First-principles data

Compound; Space group; System; Theory; Remark; Result; experimental value
orthorhombic Fe2TiO5; Cmcm; -1.5% isotropic strain within the (100) plane; rigid-ion Morse (force field); -; mean atomic volume 10.9 A^3/atom; unstrained Fe2TiO5 (Cmcm): volume = 11.32 Å³/atom (diffraction)
tetragonal SnGeAs2; I-42d; -; optB88-vdW; -; density of electronic states g(E) within roughly 0.2 eV on either side of the Fermi level 0.284 states/eV per atom; -
monoclinic AlBN2; Pm; +2.4% isotropic strain within the (001) plane; rev-vdW-DF2; -; "largest B–ligand distance in the first coordination shell 1.376 Å; strain perpendicular to the (001) plane -1.382 %"; -
monoclinic TaNbO5; Pm; +1% isotropic strain within the (010) plane; DFT (LDA); doubtful; orientationally averaged effective hole mass (harmonic average) 2.138 mₑ; -
Pb2TiSnO6; Pmm2; -1% biaxial strain in the (100) plane; DFT (PBEsol); -; CBM effective mass 0.60 mₑ; -
tetragonal TlCoRhF6; P42nm; -; DFT (r2SCAN); -; net magnetization 0.33 μB/atom; -
TiNb5N6; Cmmm; -; WC; -; calculated energy gap 0.00 eV; -
cubic LiCdAuSn; F-43m; in the unit cell of LiInAuSn; r²SCAN+D3(BJ); doubtful; average band velocity magnitude at EF 10.53 10⁵ m/s; -
monoclinic Zr2N2O; P21/m; +3% isotropic strain within the (001) plane; PET-MAD-S 1.6 (machine-learned potential); -; "strain-induced change in total energy 28.27 meV per atom; avg. in-plane stress (+ = tension) 11.37 GPa"; -
orthorhombic MgCdZn2O4; Amm2; -; PBE+D4; -; calculated energy gap 0.72 eV; -
tetragonal NaBiTi2O6; P4mm; -; DFT (LDA); -; static k value 93.2; Bi0.5Na0.5TiO3 (alloy, rhombohedral perovskite, R3c): static permittivity = 525 (ceramic, at 1 MHz)
tetragonal Hf2MnNi; P4/mmm; -; MACE-MPA-0 (machine-learned potential); without LO-TO splitting; highest optical phonon frequency at Γ 201 1/cm; -
monoclinic GaAl6P7; Cm; -; WC; -; orientationally averaged effective hole mass (harmonic average) 0.323 mₑ; -
2H-SnS2; P-3m1; shear strain of +1.8% between the [1-100] and [0001] directions; vdW-DF-cx; -; lowest optical-branch frequency at the BZ center (negative for an imaginary mode) 195.3 1/cm; -
FeCoNi; Amm2; +3% biaxial strain in the (001) plane; MACE-MPA-0 (machine-learned potential); -; mean atomic volume 11.8 A^3/atom; -
cubic ErYZnCd; F-43m; -; PET-OMat-S (machine-learned potential); without LO-TO splitting; highest optical phonon frequency at Γ 132 1/cm; -